Computed values

crystal & symmetry & case & theory & remark & highest-frequency Γ mode without LO–TO splitting [cm-1] & expt. \\
\hline
TiNbCu4Al2 & No. 123 & - & PET-OMat-S (machine-learned potential) & without LO-TO splitting & 311 & - \\
MgCdS2 & No. 156 & - & PBE & without LO-TO splitting & 314 & - \\
Ta3NbC4 & I4/mmm & - & PET-MAD-S 1.6 (machine-learned potential) & without LO-TO splitting & 610 & - \\
LaLiH2F2 & No. 160 & - & SevenNet-l3i5+D3(BJ) (machine-learned potential) & without LO-TO splitting & 1295 & - \\
AlIn & No. 187 & - & PET-MAD-S 1.6 (machine-learned potential) & without LO-TO splitting & 220 & - \\
Sn4GeC3 & No. 215 & - & MACE-MPA-0 (machine-learned potential) & without LO-TO splitting & 493 & - \\
MoOS & No. 216 & shear strain of +5.4% between the [001] and [110] directions & PBE & without LO-TO splitting & 391 & - \\
HgMnSeTe & No. 156 & - & LDA & without LO-TO splitting & 208 & - \\
Zr3NiSi4 & No. 6 & - & PET-OMat-S (machine-learned potential) & without LO-TO splitting & 405 & - \\
Al3NPAs & No. 156 & - & LDA & without LO-TO splitting & 676 & - \\
BN & Fmm2 & +4.5% biaxial strain in the (010) plane & LDA & without LO-TO splitting & 1176 & unstrained BN (hexagonal, AA' stacking, P63/mmc): highest zone-centre phonon 1366 cm⁻¹ (Raman spectroscopy) \\
Pb2CdCl6 & P3m1 & - & LDA & without LO-TO splitting & 224 & - \\
LiCu7O4 & No. 12 & - & PBEsol & without LO-TO splitting & 763 & - \\
FeCoNi2Si8 & No. 99 & - & PET-OMat-S (machine-learned potential) & without LO-TO splitting & 370 & - \\
B2 TiRu & No. 221 & - & PBEsol & without LO-TO splitting & 231 & - \\
silver(I) sulfide & No. 224 & - & PBE+D3 & without LO-TO splitting & 373 & - \\
Sr4Bi2O & No. 139 & - & SevenNet-l3i5 (machine-learned potential) & without LO-TO splitting & 278 & - \\
GaS & R-3m & +2.4% biaxial strain in the (0001) plane, other dimensions held & r²SCAN+rVV10 & without LO-TO splitting & 350 & GaS (3R rhombohedral R-3m): highest zone-centre phonon 362 cm⁻¹ (film, Raman) \\
TiW & No. 65 & [001] axis strained by +3.6%, remaining dimensions unchanged & PET-MAD-S 1.6 (machine-learned potential) & without LO-TO splitting & 213 & - \\
VPtSi & F-43m & on the lattice of VRuSi & PBEsol & without LO-TO splitting & 324 & - \\
tungsten sulfoselenide & No. 187 & - & PET-MAD-S 1.6+D3(BJ) (machine-learned potential) & without LO-TO splitting & 426 & WSeS (Janus 2H-type monolayer, P3m1): highest zone-centre phonon 423 cm⁻¹ (monolayer, 10 K, Raman) \\
La3HgN & No. 221 & pressurized to 1 GPa & PET-MAD-S 1.6 (machine-learned potential) & without LO-TO splitting & 267 & - \\
Be2ScN2Cl & P-6m2 & - & SevenNet-l3i5+D3(BJ) (machine-learned potential) & without LO-TO splitting & 781 & - \\
disodium oxide & No. 224 & same cell size and shape as Ag2O & r2SCAN & without LO-TO splitting & 566 & - \\